Simulation summary

orthorhombic MnCoSi (Pnma), (010) surface, 3.6 Å film / LDA / electron work function: 4.51 eV
2H-NbS2, two-dimensional (2D) nanosheet, 1 layer / LDA / electron work function: 6.33 eV
Cu3Si, (100)-oriented film, about 7 Å thick, with Ag for the outermost Cu / LDA / electron work function: 4.81 eV
dhcp Co (0001), 6.0 Å film / AM05 / electron work function: 4.78 eV [experimental value: Co (hcp, P63/mmc): work function = 5.1 eV ((0001) face, 300 K, photoemission)]
Co2HfSi2 (100) (I4/mmm), 3.7 Å film / SCAN / electron work function: 4.74 eV
NaFeAs (100) (P4/nmm), 3.9 Å film / WC (remark: doubtful) / electron work function: 3.23 eV [experimental value: NaFeAs (P4/nmm): work function = 2.45 eV (on the (001) face, by laser photoemission, on a cleaved crystal)]
LaTe2 (Pma2), (100) surface, 6.8 Å film / vdW-DF / electron work function: 3.95 eV
MoReS4 (Pm), two-dimensional (2D) nanosheet, 1 layer / rev-vdW-DF2 / electron work function: 4.66 eV
CsCl-type NiAl (110), 12.3 Å film / PBE / electron work function: 4.78 eV [experimental value: work function = 4.81 eV (CsCl structure (B2), (110) face, photoemission low-energy cutoff)]
NbSnPtS6 (Cm), two-dimensional (2D) nanosheet, 1 layer / PBE+D3(BJ) (remark: doubtful) / electron work function: 5.00 eV
body-centered cubic K (110), 18.7 Å film / PBE / electron work function: 2.40 eV [experimental value: work function = 2.39 eV (single crystal, (110) face)]
Ru2Pt (001) (Immm), 8.2 Å film / PBEsol / electron work function: 4.36 eV
TaSe2, vanadium-on-tantalum substitution in a sheet, 1 in 12 / PBEsol / electron work function: 4.77 eV
hexagonal close-packed Cd (10-11), 11.9 Å film / PBE (remark: doubtful: the cells may differ in a second way, such as a distortion that only some of them made, so their differences needn't come from the stated change) / electron work function: 3.89 eV [experimental value: Cd (P63/mmc): work function = 4 eV (photoelectric)]
SnZnSe2 (R3m), sheet, 4 layers / PBE+D3(BJ) (remark: doubtful) / electron work function: 6.08 eV
W2MoSi6 (Fmmm), (110) surface, 7.8 Å film / PBE / electron work function: 4.65 eV
HfZr2N3 (P-3m1), (10-10) surface, 8.4 Å film / vdW-DF2 / electron work function: 3.63 eV
PtPdSi2 (100) (Pmn21), 7.1 Å film / WC / electron work function: 4.84 eV
ThSbTe (100) (P4/nmm), 4.4 Å film / r2SCAN+SOC / electron work function: 4.47 eV
AlB2-type YB2 (P6/mmm), (11-20) surface, 11.5 Å film / PBEsol / electron work function: 2.97 eV
BaSi2 (11-20) (P6/mmm), 16.4 Å film / PBEsol / electron work function: 3.11 eV
TiPtSe2Te2 (P3m1), two-dimensional (2D) nanosheet, 1 layer / r2SCAN+SOC (remark: doubtful) / electron work function: 5.05 eV
Mg3Cd, (111)-oriented film, about 13 Å thick, with Al for the outermost Cd / RPBE / electron work function: 3.34 eV
TiPd2Te4Se2 (P3m1), two-dimensional (2D) nanosheet, 2 layers / PBE (remark: doubtful) / electron work function: 5.27 eV
CsCuCl2Br (100) (Cmcm), 14.5 Å film / PBEsol / electron work function: 5.48 eV
B2 MgLa (Pm-3m), (110) surface, 11.2 Å film / PBE / electron work function: 3.12 eV
Ta2CS, (11-20)-oriented film, about 8 Å thick (on the ordered crystal's own axes), with Si for the outermost C / PBE / electron work function: 4.55 eV
WMo (Cmmm), (010) surface, 6.7 Å film / LDA / electron work function: 5.01 eV
LiAuAsCl (010) (Pmmn), 9.5 Å film / r2SCAN+SOC / electron work function: 4.71 eV
orthorhombic CuSe2 (100), 5.0 Å film / PBE+D3(BJ) / electron work function: 5.04 eV
Ta2N (I41/amd), (110) surface, 7.7 Å film / PBEsol / electron work function: 3.74 eV
HfNbSe4 (P2/m), two-dimensional (2D) nanosheet, 2 layers / r2SCAN+rVV10 / electron work function: 5.15 eV